DFT results

Calculations on Ba2Au2Sn in Immm (+1.5% biaxial strain in the (100) plane) with hybrid DFT (HSE06) yield a lowest zone-center optical phonon frequency (negative if imaginary) of 52.07 cm⁻¹. Calculations on VFe3 in No. 221 (+0.5% [111] uniaxial strain) with DFT (PBEsol) (remark: doubtful) yield a lowest zone-center optical phonon frequency (negative if imaginary) of 216.5 cm⁻¹. With HSE06+D3, we obtain for SiSSe in No. 12 (P = 1 GPa) a lowest zone-center optical phonon frequency (negative if imaginary) of 64.20 cm⁻¹. With MACE-MPA-0 (machine-learned potential), we obtain for LaAg2Al2 in I4/mmm (+1% uniaxial strain along [110]) a lowest zone-center optical phonon frequency (negative if imaginary) of 60.49 cm⁻¹. With PET-MAD-S 1.6 (machine-learned potential), we obtain for Ta5TiN6 in No. 44 a lowest zone-center optical phonon frequency (negative if imaginary) of 151.6 cm⁻¹. Calculations on AlTaO4 in No. 12 with DFT (PBEsol) yield a lowest zone-center optical phonon frequency (negative if imaginary) of 93.21 cm⁻¹, a mean clamped-ion dielectric constant of 3.912 and a static refractive index n(0) averaged over directions of 1.978. Calculations on GeSb2SeTe3 in No. 160 with vdW-DF2 yield a lowest zone-center optical phonon frequency (negative if imaginary) of 19.11 cm⁻¹. Calculations on MoZn3Ga3 in R-3m with DFT (PBEsol) yield a lowest zone-center optical phonon frequency (negative if imaginary) of 54.82 cm⁻¹, a phonon resistivity ρ_ph perpendicular to c at T = 300 K of 34.88 micro-ohm cm, a c-axis ρ_e-ph at 300 K of 51.52 micro-ohm cm, an electron-phonon coupling constant λ of 0.798 and an electronic mean free path at T = 300 K of 3.251 nm. Calculations on CsBaBr3 in No. 62 with PET-OMat-S (machine-learned potential) yield a lowest zone-center optical phonon frequency (negative if imaginary) of 17.02 cm⁻¹. Calculations on InGa2AlO6 in No. 148 (P = 5 GPa) with DFT (r2SCAN) yield a lowest zone-center optical phonon frequency (negative if imaginary) of 118.9 cm⁻¹, a κ_l,avg (300 K) of 8.488 W/(m K), a lattice thermal conductivity perpendicular to the c axis at 300 K of 8.851 W/(m K) and an average lattice thermal conductivity of the isotopically pure crystal at 300 K of 8.506 W/(m K). With DFT (PBEsol), we obtain for hexagonal ZnSe (+1% equibiaxial strain in (11-20)) a lowest zone-center optical phonon frequency (negative if imaginary) of 56.33 cm⁻¹, a κ_l,avg (300 K) of 15.67 W/(m K), a lattice thermal conductivity perpendicular to the c axis at 300 K of 15.42 W/(m K), a lattice thermal conductivity κ_L along c at 300 K of 16.18 W/(m K) and an average lattice thermal conductivity of the isotopically pure crystal at 300 K of 16.41 W/(m K). When unstrained ZnSe (F-43m) is measured, the thermal conductivity is 18 W/(m K) (polycrystal, CVD), the thermal conductivity is 19 W/(m K) (300 K) and the thermal conductivity is 0.19 W/(cm K) (300 K, lattice part). Calculations on CrHfWN3 in No. 156 (keeping the CrTiWN3 lattice) with DFT (PBEsol) yield a lowest zone-center optical phonon frequency (negative if imaginary) of 129.7 cm⁻¹. Calculations on MgPb5SSe5 in No. 10 (+4.5% equibiaxial strain in (001)) with hybrid DFT (HSE06) yield a lowest zone-center optical phonon frequency (negative if imaginary) of -51.68 cm⁻¹. Calculations on NbSbP2O10 in No. 99 with r²SCAN+D3(BJ)-ATM yield a lowest zone-center optical phonon frequency (negative if imaginary) of -92.31 cm⁻¹, a mean clamped-ion dielectric constant of 3.690, a static refractive index n(0) averaged over directions of 1.921 and a birefringence (n_e − n_o) of 0.018. With DFT (r2SCAN), we obtain for LiZn2ScO4 in I-42m a lowest zone-center optical phonon frequency (negative if imaginary) of 151.8 cm⁻¹, a mean clamped-ion dielectric constant of 3.667, a static refractive index n(0) averaged over directions of 1.915 and a birefringence (n_e − n_o) of 0.032. Calculations on Fr2PdH6 in No. 225 (P = 2 GPa) with DFT (r2SCAN) yield a lowest zone-center optical phonon frequency (negative if imaginary) of 52.69 cm⁻¹, a mean clamped-ion dielectric constant of 2.975, a static refractive index n(0) averaged over directions of 1.725 and a birefringence (n_e − n_o) of 0.000. Calculations on Mg2ScSn in No. 123 (+2.4% biaxial strain parallel to (001), zero out-of-plane strain) with DFT (r2SCAN) yield a lowest zone-center optical phonon frequency (negative if imaginary) of 136.6 cm⁻¹. Calculations on HfZr2S5Se in P3m1 with rVV10 yield a lowest zone-center optical phonon frequency (negative if imaginary) of 21.43 cm⁻¹. Calculations on SrHfO3 in No. 74 (keeping the SrPtO3 lattice) with DFT (PBEsol) yield a lowest zone-center optical phonon frequency (negative if imaginary) of 112.9 cm⁻¹. With DFT (PBEsol), we obtain for Zr4Si2CN in No. 164 a lowest zone-center optical phonon frequency (negative if imaginary) of 86.97 cm⁻¹, a phonon resistivity ρ_ph perpendicular to c at T = 300 K of 21.85 micro-ohm cm, a c-axis ρ_e-ph at 300 K of 35.68 micro-ohm cm, an electron-phonon coupling constant λ of 0.559 and an electronic mean free path at T = 300 K of 5.562 nm. Calculations on TeSe2 in No. 5 (ε = +1.6% along [010], all other strain components zero) with HSE06+D3 yield a lowest zone-center optical phonon frequency (negative if imaginary) of 92.60 cm⁻¹. With DFT (PBEsol), we obtain for YPd2Al3 in No. 191 a lowest zone-center optical phonon frequency (negative if imaginary) of 112.3 cm⁻¹. With DFT-LDA, we obtain for ScAl4Sb5 in No. 82 a lowest zone-center optical phonon frequency (negative if imaginary) of 61.80 cm⁻¹. Calculations on Ag4TiTe4 in I-42m with PET-OMAD-S+D3(BJ) (machine-learned potential) yield a lowest zone-center optical phonon frequency (negative if imaginary) of 19.43 cm⁻¹. With DFT (r2SCAN), we obtain for Nb10SnPb in No. 12 a lowest zone-center optical phonon frequency (negative if imaginary) of 65.41 cm⁻¹. Calculations on Sb4Se3 in No. 166 (P = 2 GPa) with r²SCAN+D3(BJ) yield a lowest zone-center optical phonon frequency (negative if imaginary) of 34.65 cm⁻¹. With EAM (force field), we obtain for FePtNi10 in No. 12 a lowest zone-center optical phonon frequency (negative if imaginary) of 86.20 cm⁻¹. Calculations on α-TiPt (+4.5% [001] uniaxial strain) with vdW-DF3-opt1 yield a lowest zone-center optical phonon frequency (negative if imaginary) of 57.75 cm⁻¹. With DFT (r2SCAN), we obtain for Zn4HgS5 in No. 160 a lowest zone-center optical phonon frequency (negative if imaginary) of 25.77 cm⁻¹ and a lattice thermal conductivity perpendicular to the c axis at 300 K of 4.023 W/(m K). With DFT (PBEsol), we obtain for Ag3As11 in No. 8 a lowest zone-center optical phonon frequency (negative if imaginary) of 38.76 cm⁻¹. With DFT (r2SCAN), we obtain for KRbH2F4 in No. 97 a lowest zone-center optical phonon frequency (negative if imaginary) of 78.88 cm⁻¹. Calculations on ScBiO3 in No. 9 (+1.5% equibiaxial strain in (100)) with DFT (PBEsol) yield a lowest zone-center optical phonon frequency (negative if imaginary) of 23.40 cm⁻¹, a mean clamped-ion dielectric constant of 5.866 and a static refractive index n(0) averaged over directions of 2.422.